Sb₆SeTe₈ (No. 12) / HSE06+D3 / calculated min. direct gap 0.364 eV
MgTeMoO₆ (No. 18), free-standing 2D crystal, 2-layer slab / r²SCAN / calculated min. direct gap 3.491 eV
Mo₂S₃Te (No. 12), free-standing 2D crystal, 3-layer slab / HSE12s / calculated min. direct gap 1.741 eV / direction-averaged hole mass m_h (harmonic mean) 0.893 mₑ
Sc₄C₂SSe (No. 187), (112̄0) face, 6.9 Å thick / HISS+SOC / calculated min. direct gap 2.142 eV
GaTaO₄ (gallium tantalate) (No. 12) / HSE03 / calculated min. direct gap 5.278 eV
Al₂Ag₂SSe₃ (No. 5), (100) face, 10.8 Å thick / HSE / calculated min. direct gap 2.683 eV
Fr₂Se₃ (No. 36), (110) face, 13.0 Å thick / TASK / calculated min. direct gap 1.956 eV
ZnMg₂S₂Se (No. 36), (100) face, 17.9 Å thick / HSE / calculated min. direct gap 3.809 eV
Bi₂O₂Se (bismuth oxyselenide) (No. 15), (100) face, 8.3 Å thick / r²SCAN / calculated min. direct gap 2.098 eV
TlAuBr₄ (No. 12), free-standing 2D crystal, 4-layer slab / HISS+SOC / calculated min. direct gap 2.134 eV
Ca₂SrN₂ (No. 164), (112̄0) face, 11.8 Å thick / HSE / calculated min. direct gap 1.383 eV
LaAs2 (P21/c), (001) surface, 15.2 Å film / HSE / calculated min. direct gap 0.818 eV
Zn₃BeTe₄ (No. 121), (100) face, 11.9 Å thick / HISS / calculated min. direct gap 1.952 eV
CsRb4Br5 (Immm), (100) surface, 9.8 Å film / r²SCAN / calculated min. direct gap 4.464 eV
CaB₂C₂ (No. 140), (100) face, 8.0 Å thick / HSE / calculated min. direct gap 2.568 eV
Cs2AsF5 (I4mm), (100) surface, 9.9 Å film / HSE / calculated min. direct gap 5.878 eV
AlGa₄Sb₅ (No. 119), (100) face, 8.7 Å thick / HSE / calculated min. direct gap 1.133 eV; vs experimental value: Al0.2Ga0.8Sb (alloy, F-43m): band gap 0.94 eV (300 K, cast ingot, p-type 8.6e17 to 2.8e18 cm-3, optical)
Tl₄CsI₅ (No. 71) / HSE / calculated min. direct gap 3.262 eV
CsRbBr2F2 (I4mm), (100) surface, 8.3 Å film / GGA-PBEsol / calculated min. direct gap 1.602 eV
CsCl-type CsH (Pm-3m), (110) surface, 15.8 Å film / HSE / calculated min. direct gap 3.616 eV; vs experimental value: CsH (Fm-3m): band gap 4.4 eV (at zero pressure)
In₂SrI₄ (No. 12), (100) face, 6.1 Å thick / LDA / calculated min. direct gap 2.711 eV
Al₂InAsSb₂ (No. 44), (100) face, 10.8 Å thick / HSE / calculated min. direct gap 1.630 eV
K2NaGaAs2, (010) film, about 7 Å thick / TASK (remark: doubtful: the cell, or its vacuum, may be too small for this result) / calculated min. direct gap 1.567 eV
Tl2Cu2GeTe4 (Fmm2), (110) surface, 4.1 Å film / HISS / calculated min. direct gap 1.395 eV
BiSrO₂Cl (No. 11), (010) face, 8.4 Å thick / HSE / calculated min. direct gap 4.417 eV; vs experimental value: bulk BiSrO2Cl (Cmcm): band gap 3.5 eV (powder)
Rb2AgVSe4 (Fddd) / HISS / calculated min. direct gap 2.437 eV
HgCd₂SSe₂ (No. 156), (112̄0) face, 6.4 Å thick / r²SCAN / calculated min. direct gap 1.591 eV
RhSbS₃ (No. 11), free-standing 2D crystal, 2-layer slab / HISS / calculated min. direct gap 1.478 eV
Zr₃HfS₈ (No. 166) / HSE12 / calculated min. direct gap 2.007 eV
In₂Sc₃Te₆ (No. 12), (110) face, 11.9 Å thick / HSE / calculated min. direct gap 0.428 eV
MoAl₂O₆ (No. 136), (100) face, 9.0 Å thick / optB86b-vdW / calculated min. direct gap 0.745 eV
Cd₂OSe (No. 36), (100) face, 5.6 Å thick / r²SCAN / calculated min. direct gap 1.242 eV